DFT results

ErMn2Ga2Al8 (Cmcm) by GGA-PBE -> lattice constant a 9.003 Å, lattice constant b 10.14 Å, lattice constant c 9.065 Å
orthorhombic SnNiCu2 (Pmmn, No. 59) by GGA-PBE -> volume 13.9 Å³/atom [expt.: SnNiCu2 (Fm-3m): volume 13.26 Å³/atom (diffraction)]